According to r2SCAN meta-GGA, the (0001) surface of Ti3MoMn6Al2 (P3m1) has a surface energy of 2.05 J/m2. According to r2SCAN+U, zinc silicate-I (without spin polarization) has a theoretical least direct gap of 3.49 eV. In the lab, Zn2SiO4 (willemite, R-3) shows a band gap of 5.4 eV. At the r2SCAN meta-GGA level, Ta4Mn (#166) shows a shear modulus of 54 GPa and a Young's modulus of 150 GPa. At the r2SCAN+U+rVV10 level, CrRuSbO7 (#4) shows a net moment of 0.00 μB/atom. At the r2SCAN meta-GGA level, RaCdO2 (#140) shows an energy of formation of -1.84 eV/atom. According to r2SCAN+U, the NaBaFe3O6(111) surface (#206) (remark: may be polar) has a surface energy of 0.75 J/m2. According to r2SCAN+rVV10, BiAl3Te6 (#2) has an energy of formation of -0.40 eV/atom. At the r2SCAN meta-GGA level, LiBeP (#186) shows a volume of 12.0 Å³/atom. As measured, LiBeP (P4/nmm) has a volume of 13.15 Å³/atom (diffraction). At the r2SCAN meta-GGA level, CuIn3Si2 (#1) shows a density of 5.86 g/cm³, an energy above competing phases of 58 meV/atom, a cohesive energy of 3.39 eV/atom and a states at Fermi level of 0.28 per eV per atom. At the r2SCAN meta-GGA level, MgNb2Si (#12) shows a volume of 17.9 Å³/atom. According to DFT-LDA, Ra2BaWO6 (Fm-3m) (compare: elements) has a volume in LDA of 16.88 Å³ per atom and a formation energy in LDA of -2.902 eV per atom. According to HSE06 hybrid DFT, K2PdH4 (#139) has a theoretical band gap of 3.91 eV. According to r2SCAN+rVV10, NaGaSe2 (I4/mcm) has a net moment of 0.00 μB/atom. At the r2SCAN meta-GGA level, ScMo(BO3)2 (#15) shows an energy of formation of -2.72 eV/atom. At the G0W0@r2SCAN (with r2SCAN's spin-orbit coupling added) level, Be2GaAl5Si2N10 (#4) shows a theoretical least direct gap by G0W0 with spin-orbit coupling of 6.65 eV. At the diffusion Monte Carlo on cohesion (with LDA's fixed nodes) level, NaSrI3 (#148) shows a cohesive energy by diffusion Monte Carlo of 3.14 eV per atom.